DFT results

C6 N6 Na2 Os1 Zn1 (Fm-3m, No. 225) by DFT (LDA) => hole effective mass m_h* harmonically averaged over directions 1.444 m₀
Na1 Rb1 Sb2 Zn2 (P-3m1, No. 164) by PET-OMat-S (machine-learned potential) => C44 10.29 GPa, Poisson's ratio ν_H in the Hill approximation 0.202, isotropic aggregate V_P 3.309 km/s, aggregate shear-wave velocity V_S 2.022 km/s, Debye temperature (elastic) 212.4 K
P2 Pb1 Te4 (R-3m, No. 166) by rVV10 => volume 29.3 A^3/atom
PtCoO2 (R-3m), +1.2% biaxial strain in the (0001) plane by PET-MAD-S 1.6 (machine-learned potential) => volume 10.4 A^3/atom
AgAlSe2 (R-3m) by DSH => computed electronic band gap 1.96 eV [experiment: AgAlSe2 (I-42d): band gap 2.55 eV]
Cd4 S1 Se1 Te2 (Cm, No. 8) by r2SCAN+D3(BJ)-ATM => hole effective mass m_h* harmonically averaged over directions 0.223 m₀
rock-salt NaCl (Fm-3m), +2.4% biaxial strain in the (110) plane, other dimensions held by DFT-r2SCAN => mean nearest-neighbour (NN) spacing 2.827 Å, shortest Cl–neighbor distance in the first coordination shell 2.827 Å, longest Cl bond length in the first coordination shell 2.860 Å
Al2 In1 N4 Y1 (I-4, No. 82) by DFT-HSE06 => computed lowest direct band-gap energy E_dir 3.368 eV